Relaxed structures from a DFT study of Bi on Te's site in Te (P3121)

They can include metastable forms and reference structures, such as a clean host or a free molecule. Learned potentials proposed many of the starting structures, and made any amorphous part.

A periodic cell (BiTe53, charge -1), relaxed in r2SCAN+rVV10 with forces of up to 0.10 eV/Å left:
54
Lattice="-13.4167 0 0 -6.7084 -11.6192 0 -6.7084 3.8731 11.8911" pbc="T T T"
Te -14.015 -8.786 0.012
Te -9.544 -8.798 0.027
Te -7.306 -4.957 0.011
Te -14.006 -1.078 0.035
Te -9.494 -1.058 0.003
Te -5.035 -1.051 0.02
Te -18.525 -8.969 0.12
Te -16.727 -7.781 2.015
Te -12.232 -7.707 1.99
Te -7.783 -7.726 2.024
Te -14.489 -3.866 1.968
Te -5.517 -3.884 1.988
Te -9.995 -3.811 1.954
Bi -12.057 0.01 1.985
Te -7.688 0.011 1.985
Te -3.21 0.017 1.998
Te -11.764 -2.661 3.832
Te -13.99 -6.675 3.947
Te -16.22 -2.839 3.94
Te -7.272 -2.845 3.94
Te -9.468 1.046 3.942
Te -5.025 1.046 3.941
Te -13.989 1.074 3.944
Te -18.485 -6.739 3.967
Te -9.568 -6.654 3.973
Te -9.564 -1.081 5.927
Te -14.014 -1.033 5.939
Te -18.529 -8.843 5.962
Te -13.995 -8.779 5.972
Te -9.627 -8.745 5.993
Te -20.735 -4.934 5.955
Te -16.233 -4.92 5.967
Te -11.791 -4.876 5.957
Te -18.486 -1.042 5.96
Te -21.227 -7.707 7.935
Te -16.712 -7.745 7.933
Te -18.939 -3.856 7.933
Te -14.411 -3.866 7.94
Te -10.059 -3.858 7.932
Te -16.709 0.032 7.934
Te -12.234 0.014 7.922
Te -7.805 -0.015 7.934
Te -12.22 -7.734 7.954
Te -22.958 -6.669 9.912
Te -18.454 -6.713 9.89
Te -13.983 -6.725 9.919
Te -11.784 -2.876 9.897
Te -20.7 -2.82 9.888
Te -16.201 -2.844 9.884
Te -13.986 1.026 9.875
Te -9.594 0.98 9.864
Te -18.49 1.089 9.886
Te -9.599 -1.101 11.869
Te -18.493 -1.02 11.882

A periodic cell (BiTe116, charge -1), relaxed in r2SCAN+rVV10:
117
Lattice="11.1806 11.6192 5.9455 -11.1806 11.6192 -5.9455 -6.7084 11.6192 11.8911" pbc="T T T"
Bi -9.772 11.62 -3.963
Te -5.057 8.778 -1.982
Te -7.231 12.657 -1.97
Te -9.545 16.489 -1.962
Te -5.064 16.525 -1.982
Te -5.064 6.72 0.004
Te -0.585 6.689 0
Te -7.299 10.572 0.001
Te -2.827 10.581 0.008
Te -9.565 14.417 0.005
Te -5.037 14.47 0.016
Te -0.588 14.467 0.011
Te -11.771 18.326 -0.001
Te -7.302 18.326 -0.002
Te -2.852 18.329 -0.007
Te -0.565 22.197 0.004
Te 3.419 3.822 2.012
Te -1.051 3.86 2.011
Te -3.277 7.747 1.984
Te 1.195 7.725 1.979
Te -5.523 11.611 1.988
Te -1.047 11.616 1.986
Te 3.427 11.617 1.983
Te -12.271 15.498 1.994
Te -7.766 15.468 1.98
Te -3.265 15.504 2.001
Te 1.189 15.507 1.992
Te -14.484 19.388 1.993
Te -9.975 19.356 1.97
Te -5.516 19.367 1.973
Te -1.053 19.388 1.962
Te 3.415 19.411 1.956
Te -3.216 23.235 1.986
Te 1.632 20.587 3.841
Te -11.751 20.391 3.95
Te -2.858 4.916 3.985
Te -5.066 8.789 3.962
Te -0.584 8.768 3.966
Te 3.875 8.764 3.957
Te -7.306 12.645 3.971
Te -2.828 12.655 3.965
Te 1.643 12.658 3.962
Te 6.123 12.651 3.971
Te -9.534 16.513 3.962
Te -5.07 16.532 3.966
Te -0.587 16.556 3.971
Te 3.846 16.57 3.988
Te -7.301 20.407 3.956
Te -2.828 20.393 3.96
Te -5.037 24.258 3.961
Te -0.564 24.282 3.963
Te -2.827 10.59 5.947
Te 1.655 10.594 5.944
Te -5.078 14.462 5.941
Te -0.591 14.473 5.948
Te 3.873 14.48 5.947
Te -11.758 18.334 5.943
Te -2.836 18.32 5.947
Te 1.618 18.376 5.939
Te -13.946 22.194 5.936
Te -9.523 22.222 5.937
Te -0.577 22.209 5.933
Te -7.296 26.089 5.949
Te -7.302 10.579 5.951
Te 6.147 10.593 5.955
Te -9.521 14.473 5.96
Te 8.36 14.461 5.957
Te -7.297 18.349 5.95
Te -5.059 22.194 5.951
Te -2.903 26.122 5.984
Te -5.52 11.618 7.932
Te -1.05 11.63 7.922
Te 3.439 11.632 7.919
Te -7.725 15.515 7.938
Te 1.187 15.477 7.934
Te 5.658 15.502 7.927
Te -1.031 19.33 7.916
Te -9.978 19.365 7.924
Te -5.51 19.377 7.926
Te 3.386 19.358 7.909
Te -12.153 23.23 7.926
Te -7.74 23.24 7.924
Te -3.271 23.228 7.927
Te 1.181 23.231 7.932
Te -9.987 27.107 7.927
Te -5.514 27.119 7.931
Te -3.325 15.494 7.95
Te -7.29 12.645 9.926
Te -2.833 12.662 9.91
Te 1.644 12.678 9.893
Te -9.528 16.527 9.915
Te -5.103 16.478 9.916
Te -0.609 16.513 9.902
Te 3.875 16.532 9.911
Te -7.294 20.389 9.911
Te -2.822 20.365 9.9
Te 1.622 20.391 9.911
Te -9.525 24.267 9.914
Te -5.055 24.26 9.911
Te -0.6 24.268 9.917
Te -7.316 28.144 9.914
Te -2.851 28.173 9.927
Te -5.105 32.057 9.919
Te -0.593 14.453 11.892
Te -2.87 18.289 11.869
Te 1.619 18.307 11.875
Te 6.107 18.356 11.902
Te -5.063 22.201 11.894
Te -0.592 22.206 11.898
Te -2.827 26.101 11.905
Te -5.085 29.985 11.886
Te -5.075 14.281 12.012
Te -1.067 19.329 13.857
Te 3.376 19.349 13.87
Te 1.194 23.233 13.883
Te -1.064 27.14 13.891
Te 1.562 20.35 15.824

A periodic cell (BiTe53, charge -1), relaxed in HSE06:
54
Lattice="-13.4167 0 0 -6.7084 -11.6192 0 -6.7084 3.8731 11.8911" pbc="T T T"
Te -13.994 -8.75 0.014
Te -9.524 -8.761 0.025
Te -7.291 -4.923 0.015
Te -13.996 -1.059 0.012
Te -9.476 -1.021 0.002
Te -5.015 -1.017 0.027
Te -18.521 -8.978 0.148
Te -16.767 -7.792 2.017
Te -12.263 -7.712 1.991
Te -7.819 -7.722 2.025
Te -14.528 -3.879 1.96
Te -5.551 -3.886 1.986
Te -10.035 -3.807 1.954
Bi -12.066 0.009 1.986
Te -7.734 0.012 1.986
Te -3.242 0.017 1.995
Te -11.771 -2.655 3.806
Te -13.978 -6.707 3.946
Te -16.206 -2.873 3.939
Te -7.259 -2.874 3.943
Te -5.004 1.015 3.935
Te -18.465 -6.767 3.97
Te -9.55 -6.672 3.968
Te -13.976 1.048 3.959
Te -9.45 1.015 3.954
Te -11.772 -4.816 5.938
Te -9.549 -1.064 5.931
Te -14.004 -1.007 5.942
Te -18.505 -8.818 5.96
Te -13.973 -8.75 5.964
Te -9.599 -8.71 5.981
Te -20.71 -4.902 5.96
Te -16.207 -4.89 5.967
Te -18.464 -1.007 5.955
Te -16.746 -7.753 7.931
Te -21.258 -7.711 7.938
Te -12.262 -7.719 7.949
Te -18.965 -3.859 7.933
Te -14.444 -3.867 7.939
Te -10.092 -3.858 7.931
Te -16.739 0.038 7.932
Te -12.273 -0.002 7.923
Te -7.839 -0.016 7.926
Te -13.98 -6.754 9.914
Te -22.945 -6.688 9.91
Te -18.437 -6.742 9.897
Te -16.184 -2.868 9.886
Te -11.768 -2.93 9.915
Te -20.681 -2.847 9.887
Te -9.57 0.95 9.874
Te -13.965 1 9.887
Te -18.474 1.06 9.884
Te -9.578 -1.083 11.875
Te -18.47 -0.987 11.882

A periodic cell (BiTe53, net moment 1 μB), relaxed in HSE06:
54
Lattice="-13.4167 0 0 -6.7084 -11.6192 0 -6.7084 3.8731 11.8911" pbc="T T T"
Te -9.524 -8.76 0.014
Te -13.999 -8.744 0.012
Te -7.299 -4.934 0.017
Te -9.491 -1.015 0.022
Te -5.03 -1.024 0.017
Te -18.516 -8.953 0.144
Te -16.755 -7.787 2.024
Te -12.273 -7.712 1.988
Te -7.82 -7.716 2.018
Te -14.529 -3.886 1.957
Te -5.555 -3.894 1.983
Te -10.023 -3.816 1.951
Bi -12.085 0.023 1.975
Te -7.727 0.012 1.99
Te -3.276 0.009 1.984
Te -11.759 -2.67 3.812
Te -13.985 -6.697 3.946
Te -16.209 -2.875 3.936
Te -7.256 -2.875 3.947
Te -9.446 1.011 3.949
Te -5.017 1.016 3.941
Te -18.462 -6.758 3.967
Te -9.544 -6.662 3.962
Te -13.966 1.056 4.01
Te -13.991 -8.758 5.947
Te -11.772 -4.814 5.937
Te -9.544 -1.069 5.936
Te -18.49 -8.804 5.965
Te -9.59 -8.714 5.976
Te -20.712 -4.902 5.962
Te -16.21 -4.891 5.963
Te -18.47 -1.019 5.951
Te -14.012 -1.011 5.955
Te -21.247 -7.711 7.942
Te -16.741 -7.748 7.939
Te -12.274 -7.733 7.919
Te -18.967 -3.859 7.933
Te -14.446 -3.867 7.938
Te -10.084 -3.859 7.932
Te -16.738 0.033 7.918
Te -12.276 0 7.933
Te -7.833 -0.021 7.925
Te -22.935 -6.685 9.915
Te -18.443 -6.735 9.896
Te -13.959 -6.744 9.921
Te -16.183 -2.862 9.882
Te -11.762 -2.924 9.913
Te -20.682 -2.838 9.887
Te -9.566 0.947 9.872
Te -13.967 0.999 9.905
Te -18.465 1.051 9.895
Te -9.58 -1.093 11.873
Te -18.469 -0.998 11.884
Te -20.687 2.811 11.887

A periodic cell (BiTe53, charge -1), relaxed in DD-RSH-CAM:
54
Lattice="-13.4167 0 0 -6.7084 -11.6192 0 -6.7084 3.8731 11.8911" pbc="T T T"
Te -14.006 -8.771 0.014
Te -9.537 -8.782 0.026
Te -7.303 -4.944 0.015
Te -14.007 -1.075 0.02
Te -9.486 -1.045 0
Te -5.029 -1.038 0.025
Te -18.528 -8.981 0.136
Te -16.743 -7.788 2.017
Te -12.241 -7.71 1.991
Te -7.796 -7.723 2.026
Te -14.505 -3.875 1.963
Te -5.529 -3.885 1.988
Te -10.011 -3.809 1.955
Bi -12.051 0.01 1.987
Te -7.708 0.013 1.986
Te -3.222 0.017 1.996
Te -11.772 -2.652 3.816
Te -13.986 -6.686 3.946
Te -16.215 -2.853 3.939
Te -7.267 -2.855 3.942
Te -5.015 1.036 3.936
Te -18.476 -6.748 3.969
Te -9.56 -6.656 3.97
Te -9.457 1.038 3.952
Te -13.988 1.066 3.955
Te -11.786 -4.851 5.947
Te -9.56 -1.08 5.929
Te -14.014 -1.026 5.942
Te -18.52 -8.837 5.96
Te -13.986 -8.769 5.967
Te -9.617 -8.729 5.988
Te -20.724 -4.923 5.959
Te -16.221 -4.91 5.967
Te -18.477 -1.028 5.957
Te -16.724 -7.75 7.933
Te -21.237 -7.709 7.937
Te -18.944 -3.857 7.934
Te -14.423 -3.867 7.941
Te -10.072 -3.858 7.932
Te -16.717 0.037 7.933
Te -12.249 0.006 7.921
Te -7.818 -0.018 7.928
Te -12.237 -7.726 7.952
Te -22.952 -6.672 9.911
Te -18.446 -6.723 9.895
Te -13.986 -6.735 9.915
Te -11.78 -2.897 9.905
Te -20.691 -2.828 9.887
Te -16.194 -2.849 9.885
Te -13.975 1.018 9.881
Te -9.588 0.964 9.865
Te -18.483 1.079 9.884
Te -9.593 -1.1 11.871
Te -18.484 -1.008 11.881

A periodic cell (BiTe53, net moment 1 μB), relaxed in DD-RSH-CAM:
54
Lattice="-13.4167 0 0 -6.7084 -11.6192 0 -6.7084 3.8731 11.8911" pbc="T T T"
Te -14.012 -8.766 0.012
Te -9.537 -8.781 0.015
Te -7.311 -4.955 0.015
Te -13.995 -1.079 0.007
Te -9.498 -1.04 0.016
Te -5.043 -1.045 0.017
Te -18.526 -8.963 0.136
Te -16.732 -7.782 2.022
Te -12.253 -7.71 1.986
Te -7.797 -7.717 2.02
Te -14.505 -3.883 1.961
Te -5.535 -3.894 1.983
Te -10 -3.818 1.953
Bi -12.068 0.016 1.979
Te -7.704 0.013 1.989
Te -3.253 0.01 1.985
Te -11.762 -2.663 3.818
Te -13.989 -6.676 3.949
Te -16.215 -2.853 3.936
Te -7.263 -2.855 3.948
Te -9.451 1.036 3.948
Te -5.026 1.036 3.942
Te -18.471 -6.74 3.967
Te -9.552 -6.644 3.966
Te -13.981 1.077 4.001
Te -11.784 -4.847 5.944
Te -9.556 -1.087 5.931
Te -18.508 -8.825 5.964
Te -14.002 -8.777 5.954
Te -9.609 -8.732 5.984
Te -20.727 -4.924 5.96
Te -16.226 -4.911 5.963
Te -18.483 -1.038 5.953
Te -14.021 -1.03 5.951
Te -21.227 -7.707 7.943
Te -16.721 -7.746 7.938
Te -12.251 -7.738 7.928
Te -18.948 -3.858 7.932
Te -14.424 -3.865 7.939
Te -10.063 -3.859 7.931
Te -16.715 0.03 7.921
Te -12.253 0.006 7.927
Te -7.814 -0.024 7.926
Te -22.942 -6.666 9.915
Te -18.45 -6.717 9.893
Te -13.968 -6.723 9.927
Te -11.771 -2.892 9.905
Te -20.69 -2.819 9.891
Te -16.192 -2.843 9.881
Te -13.975 1.018 9.898
Te -9.58 0.963 9.864
Te -18.475 1.071 9.892
Te -9.594 -1.11 11.869
Te -18.484 -1.015 11.882
